crystal, symmetry, case, method, mean atomic volume [Å³ per atom], measured
trigonal Ag1 In3 La2, P3m1, P = 6 GPa, WC, 24.4, -
trigonal Al3 In1 P3 Sb1, P3m1, -, PBEsol, 23.7, -
trigonal Ge1 Pb6 Sn5, P3m1, -, PBEsol, 36.8, -
NiPtAl2, P4/mmm, -0.8% uniaxial strain along [001], PBEsol, 13.1, -
orthorhombic Mo1 O5 W1, Amm2, -, rMS-RPBEl, 13.4, -
rhombohedral ordered ZnSe0.5Te0.5, R3m, -, SevenNet-0 (machine-learned potential), 26.6, -
half-Heusler CuMgBi, -, -, optB88-vdW, 22.1, -
orthorhombic Au1 Cu1 Zn2, Pmmn, -, r2SCAN, 14.1, Au1 Cu1 Zn2 (Fm-3m): volume = 14.26 Å³/atom (diffraction)